DFT results

Q: What does r2SCAN meta-GGA give for the (101) surface plane of wulfenite (PbMoO4)?
A: The surface energy is 0.32 J/m2.

Task: estimate the DFT (PBEsol) result for the (001) surface plane of Ba2PtSb2 in C2/m, #12.
Answer: work function 2.98 eV

Task: estimate the r2SCAN meta-GGA result for Sr4Sn11WO16 in P1.
Answer: magnetic moment 0.00 μB/atom

Q: What does r2SCAN meta-GGA give for CrMn2AlB4 in Pmmm, #47 (NSP calculation)?
A: The formation energy is -0.31 eV/atom.

Q: What does r2SCAN meta-GGA give for the (110) surface plane of MnGe in P2_13, #198 (remark: on (110), next to Mn)?
A: The barrier to splitting adsorbed H2O in r2SCAN is 0.91 eV, the barrier to splitting gaseous H2O in r2SCAN is 0.52 eV, the energy of H2O's fragments side by side in r2SCAN is -0.38 eV and the transition-state energy for splitting H2O in r2SCAN is 0.52 eV.

Task: estimate the r2SCAN meta-GGA result for Sc4HfN4 in C2/m.
Answer: bulk modulus 180 GPa

Task: estimate the r²SCAN+rVV10 result for LiAgGa2Te4 in I-4, #82.
Answer: formation energy -0.51 eV/atom

Q: What does r²SCANh give for BaMg15C8 in F-43m?
A: The magnetic moment is 0.00 μB/atom.

Task: estimate the r2SCAN meta-GGA result for LaGd3Mo6O24 in P1, #1 (remark: the magnetic order is undecided).
Answer: largest atomic moment 6.89 μB, magnetisation 0.51 T and lead of parallel spins over the best other order 0.0 meV per magnetic atom

Q: What does r2SCAN meta-GGA give for Ti2GeO6 in P4_2/mnm, #136 (NSP calculation)?
A: The theoretical least direct gap is 1.77 eV.

Task: estimate the PBE0 result for Ca3La2Ag3ScF18 in P3, #143.
Answer: theoretical band gap 5.89 eV

Q: What does r²SCAN+rVV10 give for Rb2K2OBr2 in I4/mmm, #139?
A: The formation energy is -1.66 eV/atom.

Q: What does r2SCAN meta-GGA give for the (211) surface plane of Fe7Co in Im-3m, #229?
A: The surface energy is 2.66 J/m2.

Task: estimate the r2SCAN meta-GGA result for the (11-21) surface of SrPt5 in P6/mmm.
Answer: work function 4.57 eV

Q: What does r²SCANh give for Bi24Ga7BO48 in Cm, #8?
A: The formation energy is -1.42 eV/atom.

Task: estimate the r2SCAN meta-GGA result for Hf4AlC3 in P63/mmc.
Answer: elongation of the equilibrium shape 1.08, flatness of the equilibrium shape 1, share of the equilibrium shape on its main form of face 56 %, mean surface energy of the equilibrium shape 2.231 J/m², formation energy of a 5 nm particle -0.676 eV per atom and sphericity of the equilibrium shape 0.90

Q: What does r²SCAN+rVV10 give for SrCu2O4 in I4_1/a, #88?
A: The formation energy is -1.52 eV/atom.

Q: What does the study of a defect (r²SCAN, against HSE06's band edges) give for a native oxygen interstitial (O_i) in CdO in Fm-3m, #225?
A: The defect's formation energy in mid-gap, under the growth that favours it is 2.77 eV and the interstitial's formation energy in mid-gap, from its element is 1.67 eV.

Q: What does DFT (PBEsol) give for the (031) surface plane of Sc5Pd2Ga5 in Immm, #71?
A: The work function is 4.01 eV.

Q: What does r²SCAN+rVV10 give for BaGa2Se2S2 in Cccm, #66?
A: The formation energy is -1.33 eV/atom.

Q: What does RPBE give for the (101) surface plane of Zr3Ge in P4_2/n, #86 (slab: large)?
A: The adsorption energy of H by RPBE is -1.18 eV.

Task: estimate the r²SCAN+rVV10 result for GeI4 in P2_1/c, #14.
Answer: bulk modulus 8 GPa

Task: estimate the r2SCAN meta-GGA result for CaTiSiO5 in C2/c.
Answer: volume 11.5 Å³/atom
Experiment gives CaTiSiO5 (C2/c) a volume of 11.43 Å³/atom (diffraction).

Q: What does r2SCAN meta-GGA give for a neutral O vacancy in Na2Ta4O11 in R-3c (O-rich)?
A: The formation energy is 4.85 eV.